As measured, Cs2SnBr6 (Fm-3m) has a = 10.77 Å (powder, diffraction). Within SCAN, cubic cesium hexabromostannate is found to have an a-axis lattice constant of 10.916 angstrom.
Experiment gives Al2Mg3Si3O12 (Ia-3d) a shear modulus of 92 GPa (pyrope garnet), a Poisson's ratio of 0.274 (295 K, Voigt-Reuss-Hill average of measured elastic constants), a C11 of 296.2 GPa (garnet, Brillouin scattering) and a C12 of 111.1 GPa (single crystal, Brillouin spectroscopy). Within vdW-DF2, Al2Mg3Si3O12 garnet is found to have a polycrystalline shear modulus G of 75.5 GPa, an aggregate Young's modulus of 194 GPa, a ν (polycrystalline) of 0.282, an elastic modulus C11 of 254 GPa, an elastic modulus C12 of 94.7 GPa and an elastic modulus C13 of 94.7 GPa.
Measurements on Rb2TeBr6 (Fm-3m) find a = 10.713 Å (X-ray diffraction). Within revTPSS, vacancy-ordered double perovskite rubidium hexabromotellurate [Fm-3m] is found to have an a-axis lattice constant of 10.984 angstrom.
Within HSEsol, arsenic triiodide [R-3] is found to have a calculated direct gap Eg^dir of 2.97 eV.
Within OFR2, chalcopyrite-type zinc germanium phosphide is found to have a polycrystalline shear modulus G of 52.6 GPa, an aggregate Young's modulus of 130 GPa, a ν (polycrystalline) of 0.235, an elastic modulus C11 of 130 GPa, an elastic modulus C12 of 55.8 GPa and an elastic modulus C13 of 58.4 GPa.
Experiment gives ZrW2O8 (P213) a C11 of 161.8 GPa (0 K, resonant ultrasound) and a C12 of 75.5 GPa (0 K, resonant ultrasound). zirconium tungstate [P2_13] was studied in vdW-DF2, where its polycrystalline shear modulus G equals 29.3 GPa, its aggregate Young's modulus equals 78.8 GPa, its ν (polycrystalline) equals 0.346, its elastic modulus C11 equals 133 GPa, its elastic modulus C12 equals 61.3 GPa and its elastic modulus C13 equals 61.3 GPa.
Experimentally, Nd2CuO4 (I4/mmm) has an ordered moment of 0.46 μB (for Cu, neutron scattering). T′-Nd2CuO4 [I4/mmm] was studied in vdW-DF2 (remark: 4f moments left out), where its site-resolved spin magnetic moment of Cu equals 0.06 μB.
Within DFT-r2SCAN, orthorhombic Ag8SiS6 (remark: it relaxed far from the starting structure) is found to have a cohesion energy of 3.31 eV/atom.
Experiment gives KHF2 (I4/mcm) a highest zone-centre phonon of 1450 cm⁻¹ (infrared absorption between 90 and 293 K). α-potassium bifluoride was studied in SCAN (remark: without LO-TO splitting), where its highest-frequency Γ mode without LO–TO splitting equals 1280 cm-1.
In the lab, Bi7O5F11 (C2) shows a volume of 14.85 Å³/atom (293 K, diffraction). Within PBE+D3, Bi7O5F11 [C2] is found to have a volume of 15 Å³/atom.
Within optB86b-vdW, yttrium nickel borocarbide [I4/mmm] is found to have a heat of formation of -0.6 eV/atom.
Within HSE06+D3, Mn7SiO12 [I41/acd] (remark: D3 may have made this false) is found to have a site-resolved spin magnetic moment of Mn of 4.26 μB.